GGA-PBEsol gives HfO₄Sn in Cmmm a D_calc of 8.122 g/cm^3, a ⟨dNN⟩ of 2.073 Å, a cell parameter a of 6.774 Å, a b of 6.825 Å, a cell parameter along the c axis of 3.195 Å and a mean Sn-site bond distance (CN = 6) of 2.078 Å.

r²SCAN gives NbWAl10 in R-3 a volume of 15.5 Å³/atom.

PET-OMat-S (machine-learned potential) gives hexagonal molybdenum disilicide (+1% biaxial strain in the (0001) plane) (remark: without LO-TO splitting) a highest Γ-point phonon frequency of 411 cm^-1. Experiment gives unstrained MoSi2 (I4/mmm) a highest zone-centre phonon of 440 cm⁻¹ (Raman scattering).

GGA-PBE predicts that a sheet of Bi2ScIn3Sb2Te12 (remark: doubtful) has a CBM depth below vacuum of 5.03 eV.

GGA-PBE predicts that HfO₆Pb₂Ti in Amm2 (remark: doubtful) has a volume of 13.9 Å³/atom.

optB88-vdW gives Ge4S3Se5 in C2 (-2% biaxial strain in the (001) plane) an E_strained − E_unstrained of 4.556 meV atom⁻¹ and a half-trace of the in-plane stress tensor (compression negative) of -1.449 GPa.

rev-vdW-DF2 predicts that Ga4SeTe5 in R-3m has a DOS within ~0.2 eV of EF of 0.412 states/eV per atom.

GGA-PBEsol predicts that AsGe₂P₃Zn₂ in C2 (at 6 GPa) has a computed min. direct gap of 1.065 eV.

r²SCAN+D3(BJ) predicts that AlBNAs in P-6m2 (at 0.5 GPa) (remark: doubtful: the gap is so narrow that the bands may be crossed or inverted) has a computed VBM–CBM gap of 0.14 eV.

GGA-PBE gives Co₂MoO₈W in P2 (-3.6% uniaxial strain along [100], other dimensions held) a ⟨dNN⟩ of 1.884 Å, a minimum first-shell coordination distance d_min of Mo of 1.799 Å and a largest Mo–ligand distance in the first coordination shell of 2.138 Å.

SevenNet-0 (machine-learned potential) gives scheelite-type hafnium germanate (+0.75% uniaxial strain along [110]) (remark: without LO-TO splitting) a highest Γ-point phonon frequency of 725 cm^-1.

SCAN gives MgZn4O5 in I-4m2 a hole conductivity effective mass (directional harmonic mean) of 0.745 mₑ.

GGA-PBEsol predicts that 2H-barium manganite in P6₃/mmc has a volume of 13.5 Å³/atom. Experimentally, it has a volume of 13.54 Å³/atom (diffraction).

mBJ predicts that CdZnTe2 in P3m1 (+1.5% biaxial strain in the (0001) plane, other dimensions held) has a conduction-band effective mass of 0.15 mₑ.

PET-OMat-S (machine-learned potential) gives BiCa₆N₂Pb in Fm3̄m a polycrystalline shear modulus in the Voigt-Reuss-Hill approximation of 41.23 GPa, a Hill-averaged Young's modulus of 98.07 GPa, a C11 of 100.3 GPa, a C12 of 28.75 GPa, a C44 of 45.35 GPa and an isotropic Poisson ratio (VRH) of 0.189.

r²SCAN+rVV10 gives AsIn₃PSb in Imm2 a volume of 29.3 Å³/atom.